Formula; Symmetry; System; experimental value; Theory; Remark; Result
Rb2LiAs; Cmcm, orthorhombic; -; -; r²SCAN+rVV10; -; formation energy -0.57 eV per atom
KNaIrO4; C2/c, monoclinic; -; -; r²SCAN+rVV10; -; volume 14.6 Å³ per atom
mercurous sulfate; P2/c, monoclinic; -; -; hybrid DFT (HSE06); -; computed band gap 3.41 eV
RhTe6Br3; R-3c; -; -; hybrid DFT (HSE06); -; computed band gap 1.71 eV
YCu2Ga2; I4/mmm, tetragonal; (103) slab; -; DFT (r2SCAN); -; work function 4.20 eV
Li2HfN2; R-3m, rhombohedral; -; -; DFT (r2SCAN); -; "density 7.14 g/cm³; energy above competing phases 365 meV/atom; cohesive energy 4.81 eV/atom"
Cs2MoICl5; C2/m, monoclinic; -; -; r²SCAN+U+rVV10; -; volume 30.6 Å³ per atom
tetragonal TlSr2CoO5; -; -; -; DFT (r2SCAN); the magnetic order is undecided; magnetic moment 0.33 μB per atom
Mg2ZrBr6; P3m1; -; -; HSE06 with spin-orbit coupling; -; "band gap with spin-orbit coupling in HSE06 1.55 eV; spin splitting at the valence edge in HSE06 106 meV; spin splitting at the conduction edge in HSE06 1 meV; valley splitting of the valence edge in HSE06 106 meV; excess of the least direct gap over the band gap with spin-orbit coupling in HSE06 0.21 eV"
BaLa2Cr2TiO9; Cmmm; -; -; r²SCAN+U; -; formation energy -3.25 eV per atom
tetragonal barium molybdate; -; -; volume 16.67 Å³/atom (298 K, diffraction); r²SCANh; -; volume 16.7 Å³ per atom
Sr2InTaO6; P21/c; gap: HSE06; -; the Bethe-Salpeter equation (on r²SCAN's bands); -; "binding energy of the lowest singlet exciton by the Bethe-Salpeter equation 1.097 eV; height of the first bright exciton above the lowest singlet 241 meV; height of the lowest singlet exciton above the lowest triplet 283.8 meV"
Ti2CdH2; I4/mmm; -; -; rev-vdW-DF2; -; formation energy -0.29 eV per atom
NiPd8As; C2/m, monoclinic; -; -; DFT (PBE); -; formation energy -0.12 eV per atom
RbBrF2; I4/mcm, tetragonal; -; -; hybrid DFT (HSE06); -; computed least direct gap 4.39 eV
SrTa2O6; P4/mmm; -; SrTa2O6 (Pnma): volume 13.12 Å³/atom (diffraction); r²SCAN+U; -; volume 13.7 Å³ per atom